Calculated properties

Within PET-OMat-S+D3(BJ) (machine-learned potential), ordered InSe₀.₇₅S₀.₂₅ in No. 156 (remark: without LO-TO splitting) is found to have a highest Γ-point phonon frequency of 265 cm⁻¹.
NaAlTe2 in I4/mcm was studied in DFT (PBEsol), where its atomic volume equals 28.0 Å^3/atom.
Within MACE-MPA-0 (machine-learned potential), ordered W₀.₁₂₅Mo₀.₈₇₅N in No. 156 (biaxially strained by +0.5% in the (0001) plane) is found to have an E_strain of 0.829 meV/atom and an avg. in-plane stress (+ = tension) of 2.563 GPa.
BaSrZr2O6 in P4/mmm (-3% biaxial strain in the (001) plane) was studied in DFT-LDA, where its electron band mass equals 0.46 mₑ.
Hg₃Sb in No. 225 was studied in DFT (PBEsol), where its atomic volume equals 24.1 Å^3/atom.
Within DFT (PBE), tetragonal calcium titanium trioxide is found to have an atomic volume of 11.5 Å^3/atom. In the lab, CaTiO3 (I4/mcm) shows a volume of 11.76 Å³/atom (298 K, diffraction).
Sr2TiSnO6 in Fm-3m was studied in DFT (PBE) (remark: doubtful: it includes the strain energy of another functional's geometry), where its formation energy equals -2.63 eV/atom.
Au₈O₃S in No. 111 (biaxially strained by -0.8% in the (001) plane) was studied in DFT (PBEsol), where its atomic volume equals 18.6 Å^3/atom.